Q: What does WC+SOC give for tetragonal BaPdSnSi2 [I4mm] (shear strain of +3% between the [001] and [110] directions)?
A: The density of states within about 0.2 eV of the Fermi energy is 0.361 states/eV per atom.

Task: estimate the DFT (r2SCAN) result for tetragonal Zr3AgZn2 [P4/mmm] (remark: doubtful: it relaxed to a cell whose proportions differ from the given one's by over 8%).
Answer: density of states within about 0.4 eV of the Fermi energy 0.695 states/eV per atom

Task: estimate the rVV10 result for monoclinic Bi4SOSe2Cl4 [Cm] (+3% axial strain in the [001] direction).
Answer: cell volume per atom 27.4 Å³ per atom

Q: What does rVV10 give for monoclinic La2InSbTe6 [Cm]?
A: The formation energy from the elements is -0.78 eV/atom.

Task: estimate the DFT-PBEsol result for tetragonal Sc2Hf2O5Se2 [I4/mmm].
Answer: reciprocal of the direction-averaged inverse hole effective mass 0.478 mₑ, Voigt–Reuss–Hill shear modulus 51.10 GPa, Young's modulus (Voigt–Reuss–Hill average) 136.1 GPa, c11 222.6 GPa and c12 67.49 GPa

Q: What does DFT-PBEsol give for tetragonal InAlP2 [I-42d] (remark: without LO-TO splitting)?
A: The ω_max(Γ) is 438 1/cm.

Q: What does WC give for tetragonal BaSrAg [I4mm]?
A: The calculated E_gap is 0.00 eV.

Task: estimate the DFT-PBEsol result for B19 TiNi [Pmma] (remark: doubtful: it relaxed to a cell whose proportions differ from the given one's by over 8%).
Answer: density of states within about 0.2 eV of the Fermi energy 1.067 states/eV per atom and mean Fermi velocity ⟨v_F⟩ 2.824 10⁵ m/s

Q: What does DFT (r2SCAN) give for tetragonal K2TlInCl8 [I-4] (at 1 gigapascals)?
A: The static relative permittivity is 7.7.

Task: estimate the r²SCAN-L result for CaGa3Al [I4mm] (at 4 GPa).
Answer: density of states within about 0.2 eV of the Fermi energy 0.177 states/eV per atom

Q: What does DFT-PBEsol give for orthorhombic Pt2CuAl [Cmmm] (remark: without LO-TO splitting)?
A: The ω_max(Γ) is 282 1/cm.

Task: estimate the DFT (r2SCAN) result for tetragonal HfSc3Ga4Sb4 [I4mm] (same cell size and shape as HfTi3Ga4Sb4).
Answer: density of states within about 0.4 eV of the Fermi energy 0.492 states/eV per atom

Task: estimate the r²SCAN+D3(BJ)-ATM result for orthorhombic Ba [Cmcm].
Answer: cell volume per atom 62.7 Å³ per atom
When Ba (Im-3m) is measured, the volume is 62.50 Å³/atom (5 K, diffraction).

Q: What does vdW-DF-cx give for orthorhombic BeHg3S2Se2 [Fmm2] (+2% equibiaxial strain in (001))?
A: The cell volume per atom is 24.2 Å³ per atom.

Q: What does HISS give for hexagonal Sn2Se [P63/mmc] (remark: doubtful: it relaxed to a cell whose proportions differ from the given one's by over 8%)?
A: The density of states within about 0.2 eV of the Fermi energy is 0.352 states/eV per atom.

Task: estimate the hybrid DFT (HSE06) result for ilmenite CdSnO3 [R-3].
Answer: calculated E_gap 2.79 eV
Experimentally, it has a band gap of 3.07 eV (ilmenite).